C17H23Cl2N3O2Zn (P1): theory against experiment

### Volume
| source | value | notes |
|---|---|---|
| r²SCAN+rVV10 | 9.44 Å³/atom | calculated |
| lab | 10.04 Å³/atom | 150 K, diffraction |